First-principles data

Q: What does DFT-PBEsol give for Nb6AsP5 (space group No. 44)?
A: The density of states within about 0.4 eV of the Fermi level is 0.264 states/eV per atom.

Q: What does DFT (LDA) give for AgH4AsO4 (space group No. 10)?
A: The hole mass (harmonic mean over directions) is 1.372 m_e.

Task: estimate the r²SCAN+rVV10 result for NiFeSeTe (space group No. 25).
Answer: net moment 0.79 μB per atom

Task: estimate the HSEsol result for a two-dimensional crystal of ZrSnS4.
Answer: theoretical band gap 1.01 eV

Q: What does SevenNet-0 (machine-learned potential) give for MgYAuPb (space group No. 216) (+2% isotropic strain within the (001) plane)?
A: The volume is 23.8 Å³ per atom.

Q: What does DFT-PBE give for Rb3NbSe4 (space group No. 121)?
A: The theoretical smallest direct gap is 2.046 eV.

Q: What does PET-OMat-S+D3(BJ) (machine-learned potential) give for BaMg2PAs (space group No. 99)?
A: The volume is 28.4 Å³ per atom.

Q: What does PET-MAD-S 1.6 (machine-learned potential) give for In3PAs2 (space group No. 36) (remark: without LO-TO splitting)?
A: The top optical phonon is 311 cm⁻¹.

Q: What does DFT-PBE give for Ni3Sn3Bi (space group No. 8)?
A: The density of states within about 0.2 eV of the Fermi level is 0.493 states/eV per atom.

Q: What does DFT-PBE give for Sr3Ru2SnO9 (space group No. 65) (+0.75% isotropic strain within the (001) plane)?
A: The net moment is 0.28 μB per atom.

Task: estimate the DFT (r2SCAN) result for MoAl5 (space group No. 182).
Answer: lattice constant a 4.868 Å, lattice constant c 8.829 Å, density 4.231 g/cm³ and mean distance to the nearest neighbour 2.737 Å
In the lab, MoAl5 (P6322) shows a = 4.912, c = 8.86 Å (diffraction). In the lab, MoAl5 (phase not stated) shows a density of 3.981 g/cm³ (X-ray).

Q: What does MACE-MPA-0+D3(BJ) (machine-learned potential) give for ordered InP0.5As0.5 (space group No. 31)?
A: The energy relative to the I-42d order is 5.878 meV/atom.